DFT results

formula  space group  case  theory  remark  result  measured
tetragonal Sr2NiTeO6  No. 87  -0.5% [001] uniaxial strain  PBE  not the ground state  volume per atom 12.8 Å³/atom  unstrained Sr2NiTeO6 (C2/m): volume 12.34 Å³/atom (diffraction)
orthorhombic MnIr2Au  No. 25  using the MnCo2Au cell parameters  r2SCAN  -  total magnetic moment per atom 1.01 μB per atom  -